| Crystal | Symmetry | System | observed | Functional | Remark | Result |
|---|---|---|---|---|---|---|
| ordered Sc0.2Al0.8N | Immm, No. 71 | -2.4% biaxial strain in the (001) plane | Sc0.2Al0.8N (wurtzite, P63mc): band gap 5.4 eV (film, optical absorption) | LAK | - | calculated direct band gap 2.384 eV |
| barium aluminum tin oxide (BaAl2Sn2O8) | P-3, No. 147 | - | - | evGW0@PBEsol | - | calculated direct band gap 5.509 eV |
| calcium nickel bromide (CaNiBr6) | R-3, No. 148 | - | - | HSE12s | - | calculated direct band gap 1.371 eV |
| C4H7I2NTe2 | Cc, No. 9 | +2.4% uniaxial strain along [001] | - | r2SCAN meta-GGA | - | calculated direct band gap 2.033 eV |
| Pb3Zn2S5 | I-4m2 | - | - | r2SCAN meta-GGA | - | calculated direct band gap 0.971 eV |
| orthorhombic HgO | - | +0.75% uniaxial strain along [100] | - | HSE06@PBE | - | calculated direct band gap 2.595 eV |
| PbV2O6 | Pmma | - | PbV2O6 (Pnma): band gap 2.6 eV | r2SCAN meta-GGA | - | calculated direct band gap 0.876 eV |
| B4NP2As | P3m1, No. 156 | - | - | SCAN | - | calculated direct band gap 0.283 eV |
| LiVOsSn intermetallic | F-43m, No. 216 | - | - | HSE06 hybrid DFT | - | calculated direct band gap 1.387 eV; directionally averaged hole effective mass (harmonic mean) 0.502 m0 |
| K5HBr4 | R-3m, No. 166 | - | - | HSE06 hybrid DFT | - | calculated direct band gap 4.703 eV |
| LaF2I | R-3m, No. 166 | -1.5% biaxial strain in the (0001) plane | - | EV93 | - | calculated direct band gap 2.925 eV |
| TiSeSN3Cl2 | P-1, No. 2 | - | - | r2SCANh | doubtful | calculated direct band gap 0.347 eV |
| YGaI2Cl2 | P-1, No. 2 | - | - | r2SCAN meta-GGA | - | calculated direct band gap 1.991 eV |
| LiCoC4O4 | P-43m, No. 215 | at 8 GPa | - | r2SCAN meta-GGA | - | calculated direct band gap 4.601 eV |
| aluminum copper silver oxide (Al2CuAgO4) | P-6m2, No. 187 | - | - | r2SCAN meta-GGA | - | calculated direct band gap 2.311 eV |
| C34H16 | P21/c, No. 14 | -0.75% biaxial strain in the (001) plane | - | RS-DDH | - | calculated direct band gap 2.742 eV |
| C26H26Cl2N2S3 | P-1, No. 2 | - | - | HSE06+D3(BJ) | - | calculated direct band gap 1.554 eV |
| C4H12F4O2S2Sn2 | P-1, No. 2 | at 3 GPa | - | HSE06+D3(BJ) | - | calculated direct band gap 5.312 eV |
| ZrTiSnS6 | R3 | +2% biaxial strain in the (0001) plane, other dimensions held | - | HSE12s | - | calculated direct band gap 1.764 eV |
| MgZrSi2O7 | C2, No. 5 | - | - | evGW0@PBEsol | - | calculated direct band gap 7.474 eV |
| C7H7BrO4 | P-1, No. 2 | - | - | r2SCAN+D3(BJ) | - | calculated direct band gap 2.970 eV |
| Y2SSe2 | R3m | on the lattice of Bi2SSe2 | - | DD-RSH-CAM | - | calculated direct band gap 3.823 eV |
| PbSrPBr | R3m, No. 160 | - | - | rev-vdW-DF2 | - | calculated direct band gap 1.442 eV |
| titanium platinum indium antimonide (Ti2Pt2InSb) | I-42d, No. 122 | +1.2% biaxial strain in the (001) plane | - | HSE06 hybrid DFT | - | calculated direct band gap 1.237 eV; elastic strain energy 3.509 meV per atom; avg. in-plane stress (+ = tension) 2.520 GPa |
| magnesium mercury fluoride (MgHg2F6) | P-31m, No. 162 | - | - | DFT (PBEsol) | doubtful | calculated direct band gap 2.150 eV |
| C13H12N2O2 | P-1 | - | - | DFT-LDA | - | calculated direct band gap 2.196 eV |
| C6H4ClNO | P21, No. 4 | -1% biaxial strain in the (100) plane | - | DD-r2SCANH | - | calculated direct band gap 3.306 eV |
| lithium lutetium oxide (LiLuO2) | I41/amd, No. 141 | +0.75% biaxial strain in the (110) plane | - | r2SCANh | - | calculated direct band gap 5.465 eV |
| wurtzite ZnS | P63mc, No. 186 | - | band gap 3.91 eV (2H, 2 K, gap at Gamma) | DD-r2SCANH | - | calculated direct band gap 3.800 eV |
| Mg2Pb5S5Se2 | Cm | -3% uniaxial strain along [010], other dimensions held | - | GW (G0W0@PBEsol) | - | calculated direct band gap 0.980 eV |
| CaS2C2O6F6 | R-3 | - | - | HSE06+D3(BJ) | - | calculated direct band gap 8.697 eV |
| Cs2KHTe2O8 | C2/m | - | - | GW (G0W0@HSE06) | - | calculated direct band gap 6.698 eV |